DFT results

According to DFT (r2SCAN), orthorhombic Ti4Nb4Ru (No. 69) has a Drude plasma frequency of 3.39 eV, a root-mean-square Fermi velocity of 2.50 ×10⁵ m/s, a resistivity–mean free path product (ρλ) of 11.8 ×10⁻¹⁶ Ω m², a minimum plasma energy ħω_p of 3.27 eV, a largest intraband plasma frequency of 3.48 eV and a ρ × λ (best axis) of 11.2 ×10⁻¹⁶ Ω m².

At the DFT (r2SCAN) level, BiZnF5 (C2/c) shows an effective electron mass in the c direction of 0.44 m_0, a conduction-band effective mass along the bc-plane normal of 0.88 m_0 and a b-axis electron effective mass of 1.0 m_0.

According to DFT (r2SCAN), Yb(SeO3)Cl (Pnma) has a calculated band-gap energy of 0.7 eV.

According to DFT (r2SCAN), tetragonal Sc12ZnIn3 (No. 123) has a volume dependence of the magnetic moment, ∂ln m/∂ln V of 0.32 and a bulk modulus (K) of 64.0 GPa.

At the r2SCAN+U level, monoclinic AgCoF4 (No. 12) shows a mean Bader effective charge QB of Ag of 0.85 e, a mean Bader effective charge QB of Co of 1.97 e and a mean Bader effective charge QB of F of -0.71 e.

According to r2SCAN+rVV10, Zn3InAlSe6 (R3) has an E_f of -0.8 eV/atom.

At the DFT (r2SCAN) level, orthorhombic BaReO4Cl (No. 31) shows a Re–O nearest-neighbor distance of 1.72 angstrom, a Ba–O nearest-neighbor distance of 2.75 angstrom and a Ba–Cl nearest-neighbor distance of 3.15 angstrom.

According to DFT (r2SCAN), tetragonal Sr2Ni3PtGe4 (No. 115) has a Drude plasma frequency of 4.60 eV, a root-mean-square Fermi velocity of 5.30 ×10⁵ m/s, a resistivity–mean free path product (ρλ) of 12.7 ×10⁻¹⁶ Ω m², a minimum plasma energy ħω_p of 3.15 eV, a largest intraband plasma frequency of 5.17 eV and a ρ × λ (best axis) of 9.65 ×10⁻¹⁶ Ω m².

According to DFT (r2SCAN), parkerite-type Rh3Bi2S2 has a ⟨ε2^inter⟩ (800–2500 nm) of 28.

According to r2SCAN+rVV10, orthorhombic Ba2PrInSe5 (No. 36) has a me*[100] of 0.17 m_0, an effective electron mass in the c direction of 0.28 m_0 and a b-axis electron effective mass of 0.50 m_0.

At the DFT (r2SCAN) level, tetragonal SrMg2IrGa (No. 123) shows a volume dependence of the magnetic moment, ∂ln m/∂ln V of -0.12 and a bulk modulus (K) of 62.6 GPa.

At the DFT (r2SCAN) level, cubic IrPdCuSn (No. 216) shows a Sn 5s PDOS per atom integrated over occupied states of 1.3, a barycentre of the filled part of the Sn 5s band referenced to the Fermi energy of -8.90 eV, a Sn 5p PDOS per atom integrated over occupied states of 2.7 and a barycentre of the filled part of the Sn 5p band referenced to the Fermi energy of -4.72 eV.

At the DFT (r2SCAN) level, orthorhombic Ag2RhF5 (No. 63) (remark: elastically unstable) shows a ρ of 5.38 g/cm^3.

At the DFT (r2SCAN) level, cubic Ra2YReO6 (No. 225) shows a Fermi-level DOS including spin-orbit effects of 0.34 per eV per atom.

According to r2SCAN+rVV10, monoclinic C5H11NO2 (No. 14) has a Bader volume averaged over C sites of 7.6 Å^3, a Bader volume averaged over H sites of 6.0 Å^3, a Bader volume averaged over O sites of 15.0 Å^3 and a Bader volume averaged over N sites of 17.2 Å^3.

At the DFT (r2SCAN) level, orthorhombic La5ScZn6 (No. 71) shows a CIELAB lightness of 82, an a* of -2, a b* value of 1 and a CIELAB chroma C* of 2.

At the r2SCAN+rVV10 level, monoclinic Sr6P2NCl3 (No. 12) shows a hole effective mass along b of 2.5 m_0, an effective mass of holes at 4° to the a-axis of 2.8 m_0 and a hole eff. mass (4° from ab-plane normal) of 38 m_0.

At the DFT (r2SCAN) level, orthorhombic BaC8 (No. 70) shows an unscreened free-carrier plasma energy ħω_p of 4.51 eV, a minimum unscreened plasma energy over polarizations of 1.43 eV, an energy of the lowest-lying plasmon of 3.33 eV, a transparency window width above the plasmon energy of 0.38 eV, a localized surface plasmon resonance quality factor −ε1/ε2 at 633 nm of 1.9 and a percentage of solar radiation absorbed by an opaque slab of 38 %.

According to r2SCAN+U, triclinic Ni5(SeO3)4Br2 (No. 2) has an elastic tensor component C45 of 3.1 GPa, an elastic tensor component C46 of 0.6 GPa and an elastic tensor component C56 of 2.5 GPa.

At the DFT (r2SCAN) level, Zr3Mn2Al (P4/mmm) shows a magnetization M of 0.0 μB/atom.

At the DFT (r2SCAN) level, Ag (R-3m) (remark: metallic, and in good metals electrons carry most of the heat) shows a κe (Wiedemann–Franz, 300 K) of 360 W/m-K, a B/G of 3.47, a speed of sound (longitudinal) of 3.72 km/s, a transverse sound velocity of 1.70 km/s, a Debye velocity of 1.91 km/s, a TD of 220 K and a minimal lattice thermal conductivity (k_min) of 0.59 W/m-K. Experimentally, Ag (Fm-3m) has a longitudinal speed of sound of 3.6 km/s (typical value), a transverse speed of sound of 1.59 km/s (polycrystal, 293 K) and a mean speed of sound of 1.817 km/s (Debye average of CRC Handbook measured speeds). Experimentally, Ag (phase not stated) has a Debye temperature of 215 K (35 to 873 K, calorimetric, fit over the temperature range).

At the DFT (r2SCAN) level, orthorhombic Na2PdS2 (No. 71) shows a me*[100] of 0.28 m_0 and a b-axis electron effective mass of 0.33 m_0.

At the hybrid DFT (HSE06) level, monoclinic KBe2P3O10 (No. 15) shows a calculated direct band gap of 7.67 eV and a calculated fundamental gap including spin–orbit effects of 7.63 eV.

At the r2SCAN shifted to the HSE06 gap level, tetragonal Ba3Lu2O5F2 (No. 139) shows a no(589 nm) of 1.86 and a n (E ∥ c, λ = 589 nm) of 1.85.

At the DFT (r2SCAN) level, tetragonal ZrCoRu2B (No. 123) shows an electric field gradient Vzz at Zr of -2.31 ×10²¹ V/m², a Zr-site field-gradient asymmetry parameter of 0.00, a Zr NQCC (absolute value) of 9.84 MHz, a Zr NQR frequency ν_NQR (highest line) of 2.95 MHz, an electric field gradient Vzz at Co of -4.46 ×10²¹ V/m² and a Co-site field-gradient asymmetry parameter of 0.00.

At the DFT (r2SCAN) level, hexagonal CaCo3Ge2 (No. 191) shows a Co NQCC (absolute value) of 61.2 MHz, a Co NQR frequency ν_NQR (highest line) of 12.7 MHz, an electric field gradient Vzz at Ge of -10.3 ×10²¹ V/m², a Ge-site field-gradient asymmetry parameter of 0.00, a Ge NQCC (absolute value) of 49.0 MHz and a Ge NQR frequency ν_NQR (highest line) of 8.17 MHz.

At the r2SCAN shifted to the HSE06 gap level, tetragonal NaBiPd2F8 (No. 97) shows a n(0) of 1.73, a high-frequency dielectric constant of 3.01, a refractive index n (λ = 589 nm) of 1.77, a Δn (long-wavelength limit) of 0.074, a double refraction for 589 nm light of 0.087 and an Abbe value of 27.

At the r2SCAN+U level, trigonal Cs3TlNi2F9 (No. 164) shows a magnetization M of 0.0 μB/atom.

At the DFT (r2SCAN) level, SrCa2 (P4/nmm) shows an imaginary part of the interband dielectric function at 3 eV of 1.8 and an imaginary part of the interband dielectric function at 5 eV of 2.4.

According to DFT (r2SCAN), tetragonal ordered FeGa0.2Al0.8 (No. 123) has a bulk modulus of 141 GPa.

At the r2SCAN+U level, triclinic Ca2U2O7 (No. 2) shows a saturation magnetic polarisation Js of 0.14 T.

At the r2SCAN with spin–orbit coupling level, cubic V6PdAs (No. 200) shows a μ₀M_spin of 0.31 T.